First-principles data

Task: estimate the G₀W₀@r²SCAN result for TiNb4In (Cmmm).
Answer: τ_e at 2 eV (G₀W₀) 5.4 fs, G₀W₀ IMFP for 2 eV electrons 1.8 nm, G₀W₀ IMFP for 5 eV electrons 0.51 nm, quasihole lifetime at 2 eV from one-shot GW 3.4 fs and G0W0 hole inelastic mean free path at 2 eV 1.0 nm

Q: What does r2SCAN meta-GGA give for a (001)-oriented surface of distrontium iridium tetroxide (Sr2IrO4) (I41/acd)?
A: The work function φ is 2.2 eV.

Q: What does r2SCAN meta-GGA give for a (111)-oriented surface of Nd3InC (Pm-3m) (remark: perhaps lowered by a distortion)?
A: The E_surf is 1.1 J m⁻².

Q: What does Boltzmann equation in r²SCAN+U give for triclinic nickel metavanadate (remark: without scattering by spins)?
A: The r2SCAN+U Boltzmann-transport phonon thermal conductivity anisotropy factor (highest/lowest direction) at T = 300 K is 1.47, the κ_lat along the lowest-conductivity axis (T = 300 K, BTE, r²SCAN+U) is 4.65 W/m-K and the average κ_lat (r2SCAN+U, 300 K) is 5.79 W/m-K.

Q: What does a learned potential, at 300 K with vibrations, on a structure that the potential relaxed and DFT didn't give for NdVO3 (P21/m)?
A: The V(300 K) from an ML potential including phonons is 11.73 Å^3/atom.
Experimentally, NdVO3 (Pm-3m) has a volume of 11.77 Å³/atom (diffraction).

Q: What does r²SCAN's bands fitted to HSE06's (with spin-orbit coupling) give for Ag2CdSiS4 (I-42m)?
A: The E_CBM − E_VBM of the bands used (HSE06+SOC) is 2.11 eV.

Task: estimate the r²SCAN+U result for AgNi2SeO6 (P1).
Answer: calculated band gap 0.1 eV

Task: estimate the r2SCAN meta-GGA result for a (112)-oriented surface of CrVO4-type indium phosphate.
Answer: ionization potential (IP) 8.2 eV